* cubic Ru [#225]: PBE cell volume per atom 14.0 A^3/atom [observed: Ru (P63/mmc): volume = 13.57 Å³/atom (diffraction)]
* Ti3AlN [Pm-3m], +3% uniaxial strain along [110]: PBEsol lowest ω_opt(Γ) (< 0 if imaginary) 176.5 cm^-1